Simulation summary

With PET-OMAD-S (machine-learned potential), we obtain for ZrAuAl2 intermetallic (P4/mmm, tetragonal) (remark: without LO-TO splitting) a top zone-centre optical mode of 322 cm-1.

Calculations on barium magnesium telluride (BaMgTe2) (R-3m, rhombohedral) with PET-MAD-S 1.6 (machine-learned potential) (remark: without LO-TO splitting) yield a top zone-centre optical mode of 207 cm-1.

With DFT-r2SCAN, we obtain for LuSi2NbO8 (I-4m2, tetragonal) (remark: without LO-TO splitting) a top zone-centre optical mode of 1072 cm-1.

With PET-OMat-S (machine-learned potential), we obtain for ZnO (P3m1) (+1.2% biaxial strain in the (0001) plane) (remark: without LO-TO splitting) a top zone-centre optical mode of 512 cm-1. As measured, ZnO (P63mc) has a highest zone-centre phonon of 552 cm⁻¹ (the silent B1 mode, at 10 K, by inelastic neutron scattering, on a single crystal).